| Compound | Symmetry | Method | Result | experimental value |
|---|---|---|---|---|
| RbNaIrO4 | P2/c | r2SCAN meta-GGA | calculated minimum vertical gap between the valence and conduction bands 1.06 eV | - |
| Yb2Mg(BO3)2 | R-3m | HSE06 hybrid DFT | calculated minimum vertical gap between the valence and conduction bands 2.50 eV | - |
| HfSnSe2S | Pmn21 | HSE06+D3 | calculated minimum vertical gap between the valence and conduction bands 1.23 eV; crystal density 6.64 g cm⁻³; energy above the convex hull of competing phases 27 meV/atom | - |
| CaLa2ZrO6 | P21/c | HSE06 hybrid DFT | calculated minimum vertical gap between the valence and conduction bands 6.16 eV | - |
| K3Ag3Sb2 | R-3m | HSE06 hybrid DFT | calculated minimum vertical gap between the valence and conduction bands 1.74 eV | - |
| Li2ZnCl4 | I-4 | r2SCANh | calculated minimum vertical gap between the valence and conduction bands 6.25 eV; crystal density 2.30 g cm⁻³; energy above the convex hull of competing phases 8 meV/atom | - |
| cubic SrTiO3 | Pm-3m | r2SCANh | calculated minimum vertical gap between the valence and conduction bands 3.47 eV; crystal density 5.15 g cm⁻³; energy above the convex hull of competing phases -48 meV/atom | smallest direct gap = 3.75 eV (perovskite, ellipsometry), density = 5.13 g/cm³ (specific gravity) |
| RbLaTa2O7 | P4/mmm | HSE06 hybrid DFT | calculated minimum vertical gap between the valence and conduction bands 4.07 eV; crystal density 6.84 g cm⁻³; energy above the convex hull of competing phases 15 meV/atom | - |
| delafossite LaCuO2 | - | HSE06 hybrid DFT | calculated minimum vertical gap between the valence and conduction bands 3.94 eV | - |
| CNBr | Pmmn | HSE06+D3 | calculated minimum vertical gap between the valence and conduction bands 6.48 eV; crystal density 2.63 g cm⁻³ | density = 2.015 g/cm³ (293 K) |
| Mg2Hf3Zr2O12 | P-1 | GGA-PBE | calculated minimum vertical gap between the valence and conduction bands 4.28 eV | - |
| NaH2BCO5 | P-1 | HSE06 hybrid DFT | calculated minimum vertical gap between the valence and conduction bands 7.29 eV | - |
| BeF2 | I-4 | HSE06 hybrid DFT | calculated minimum vertical gap between the valence and conduction bands 10.39 eV | - |
| AgAuF4 | I4/mcm | HSE06 hybrid DFT | calculated minimum vertical gap between the valence and conduction bands 2.58 eV | - |
| CaCuSc(CN2)3 | P63 | r2SCANh | calculated minimum vertical gap between the valence and conduction bands 2.92 eV; crystal density 2.84 g cm⁻³ | - |
| In2WO6 | P42/mnm | HSE06 hybrid DFT | calculated minimum vertical gap between the valence and conduction bands 3.07 eV | - |
| Ba2SeI2 | Pnma | HSE06 hybrid DFT | calculated minimum vertical gap between the valence and conduction bands 2.94 eV | - |
| CsAuTe | Pmma | HSE06 hybrid DFT | calculated minimum vertical gap between the valence and conduction bands 1.78 eV | - |
| Mg2HfZrN4 | Imma | HSE06 hybrid DFT | calculated minimum vertical gap between the valence and conduction bands 1.77 eV | - |
| FeRuTe4 | P21/c | r2SCAN meta-GGA | calculated minimum vertical gap between the valence and conduction bands 0.17 eV | - |
| AgMnCl3 | R32 | HSE06 hybrid DFT | calculated minimum vertical gap between the valence and conduction bands 3.98 eV | - |
| CaBe(OH)4 | Cc | r2SCAN+rVV10 | calculated minimum vertical gap between the valence and conduction bands 5.26 eV | - |
| BAsTe3 | R3c | HSE06 hybrid DFT | calculated minimum vertical gap between the valence and conduction bands 1.59 eV | - |
| epsilon-Bi2O3 | Pccn | HSE06 hybrid DFT | calculated minimum vertical gap between the valence and conduction bands 3.26 eV | Bi2O3 (β, tetragonal, P-421c): band gap = 2.58 eV |
| ThGeO4 | I41/a | HSE06 hybrid DFT | calculated minimum vertical gap between the valence and conduction bands 6.02 eV | - |
| perovskite NaOsO3 | - | GGA-PBE | calculated minimum vertical gap between the valence and conduction bands 0.23 eV | band gap = 0.1 eV (extrapolated to 0 K, by optical conductivity) |
| Zn3Al2Te6 | C2 | HSEsol | calculated minimum vertical gap between the valence and conduction bands 2.29 eV; crystal density 5.26 g cm⁻³; energy above the convex hull of competing phases 11 meV/atom | - |
| Cs2Ca2TeO6 | C2/m | HSE06 hybrid DFT | calculated minimum vertical gap between the valence and conduction bands 4.67 eV | - |
| RbOH | Amm2 | HSE06 hybrid DFT | calculated minimum vertical gap between the valence and conduction bands 5.09 eV | - |
| ZnNH | Pmn21 | r2SCAN meta-GGA | calculated minimum vertical gap between the valence and conduction bands 0.80 eV | - |
| double perovskite Sr2MgUO6 | - | HSE06 hybrid DFT | calculated minimum vertical gap between the valence and conduction bands 4.04 eV | - |
| metamunirite (NaVO3) | - | HSE06 hybrid DFT | calculated minimum vertical gap between the valence and conduction bands 4.71 eV | NaVO3 (C2/c): band gap = 3.1 eV (powder, 295 K, diffuse reflectance) |